First-principles data

Q: What does HSE06 hybrid DFT give for CuHg2AlTe4 (I-42m)?
A: The cell volume per atom is 31.2 Å^3/atom.

Task: estimate the r2SCAN meta-GGA result for tetragonal Li2S2 (P42/mnm, No. 136).
Answer: ρ_calc 1.67 g/cm³, decomposition energy (negative if stable) 50 meV/atom and cohesive energy 3.35 eV/atom

Q: What does r2SCAN meta-GGA give for B2 ScCo?
A: The magnetic moment is 0.00 μB per atom.

Task: estimate the vdW-DF3-opt2 result for alpha-GeTe (R3m).
Answer: ρ_calc 6.07 g/cm³
When it is measured, the density is 6.14 g/cm³.

Task: estimate the r2SCAN+rVV10 result for orthorhombic Pd3Zn4 (Immm, No. 71).
Answer: cell volume per atom 13.7 Å^3/atom

Task: estimate the r2SCAN meta-GGA result for tetragonal BaRh2P2 (I4/mmm, No. 139).
Answer: E_f -1.10 eV/atom

Task: estimate the HSE06 hybrid DFT result for cubic Tl2SiF6 (Fm-3m, No. 225) (remark: without LO-TO splitting).
Answer: highest optical phonon frequency at Γ 720 cm-1
As measured, Tl2SiF6 (Fm-3m) has a highest zone-centre phonon of 690 cm⁻¹ (powder, ATR infrared spectroscopy).

Task: estimate the at 1064 nm, r2SCAN carried to HSE06's gap by Miller's rule result for cubic LiCaRhH6 (F-43m, No. 216).
Answer: maximum SHG coefficient d for parallel pump and harmonic polarizations at 1064 nm 2.61 pm/V, orientationally averaged second-order non-linear coefficient d for a 1064 nm pump 1.91 pm/V, NLO FOM d²/n³ (phase-matched, 1064 nm) 0.00 pm²/V² and maximum phase-matched d_eff at 1064 nm 0.00 pm/V

Q: What does r2SCAN+rVV10 give for tetragonal SrMnSn (P4/nmm, No. 129)?
A: The maximum atomic magnetic moment μ_max is 4.20 Bohr magnetons, the magnetization is 0.00 T and the lowest energy among non-FM spin configurations, referenced to FM is -204 meV per magnetic atom.

Task: estimate the r2SCAN meta-GGA result for spinel ZnSc2S4.
Answer: magnetic moment 0.00 μB per atom

Task: estimate the r2SCAN+rVV10 result for tetragonal KAuBr4 (I4/mcm, No. 140).
Answer: E_f -0.79 eV/atom
Measurements on KAuBr4 (P21/c) find a formation enthalpy of -486.1 kJ/mol, or -0.8397 eV/atom (isoperibol solution calorimetry).

Task: estimate the r2SCAN, from the elastic constants result for tetragonal ZnIn2SnN4 (I-42m, No. 121).
Answer: vL (polycrystal) 5.79 km/s, polycrystalline shear wave velocity vs 3.00 km/s and Debye characteristic temperature from elastic data 403 K

Task: estimate the HSE06 hybrid DFT result for CsNa2HSe2 (I4mm).
Answer: computed Eg 3.13 eV

Q: What does r2SCAN meta-GGA give for LiCuCdS2 (P3m1)?
A: The cell volume per atom is 18.2 Å^3/atom.

Q: What does Boltzmann equation in r2SCAN give for monoclinic Sc2AlO3(BO3) (C2/m, No. 12) (temperature: 300)?
A: The average lattice thermal conductivity at 300 K from the Boltzmann transport equation with r2SCAN is 7.79 W/mK.

Task: estimate the DD-r2SCANH with spin-orbit coupling result for orthorhombic Zn2(NH2)F3 (Pnma, No. 62).
Answer: Eg^dir − Eg (DD-r2SCANH) 0.00 eV

Q: What does r2SCAN meta-GGA give for SrGa2Sn2 (I4/mmm)?
A: The E_f is -0.31 eV/atom.

Task: estimate the r2SCAN+rVV10 result for trigonal MoTc4 (P-3m1, No. 164).
Answer: ρ_calc 11.17 g/cm³, decomposition energy (negative if stable) 93 meV/atom, cohesive energy 6.40 eV/atom and DOS at the Fermi level 0.81 per eV per atom

Q: What does r2SCAN+rVV10, from the optical spectrum give for Cu2TeI (P4mm)?
A: The free-carrier plasma frequency ωp is 3.31 eV.

Task: estimate the r2SCAN meta-GGA result for trigonal MoPN (P3m1, No. 156).
Answer: magnetic moment 0.00 μB per atom

Q: What does r2SCAN meta-GGA give for orthorhombic NbW (Imma, No. 74)?
A: The magnetic moment is 0.00 μB per atom.

Q: What does PBEsol, fully quasi-harmonic give for Ho3AlC (Pm-3m)?
A: The fully quasi-harmonic average linear thermal expansivity at 300 K using the PBEsol functional is 7.7 ppm/K.

Task: estimate the HSE06 hybrid DFT result for tetragonal BiF5 (I4/m, No. 87).
Answer: computed Eg 4.67 eV

Task: estimate the r2SCAN meta-GGA result for trigonal K3NaW2O8 (P-3m1, No. 164).
Answer: E_f -2.36 eV/atom

Q: What does r2SCAN+U give for rhombohedral Li2CoTeO6 (R-3, No. 148)?
A: The E_f is -1.40 eV/atom.

Task: estimate the r2SCAN meta-GGA result for Ti2B (Cmcm).
Answer: E_f -0.53 eV/atom

Task: estimate the DFT (PBEsol) result for orthorhombic Sr2MgMoN4 (Pnma, No. 62).
Answer: magnetic moment 0.00 μB per atom

Task: estimate the r2SCAN meta-GGA result for tetragonal SrCaSn2S4 (P4mm, No. 99).
Answer: E_f -1.40 eV/atom

Q: What does r2SCAN meta-GGA give for Pt3Pb7 (Im-3m)?
A: The magnetic moment is 0.00 μB per atom.

Q: What does r2SCAN+D4 give for Zr3Te4 (P2/m)?
A: The E_f is -1.02 eV/atom.

Q: What does r2SCAN+rVV10 give for trigonal YThCCl2 (P3m1, No. 156)?
A: The magnetic moment is 0.00 μB per atom.

Q: What does r2SCAN+rVV10 give for triclinic Na7Al3O8 (P-1, No. 2)?
A: The cell volume per atom is 12.6 Å^3/atom.
Experiment gives Na7Al3O8 (P-1) a volume of 12.83 Å³/atom (diffraction).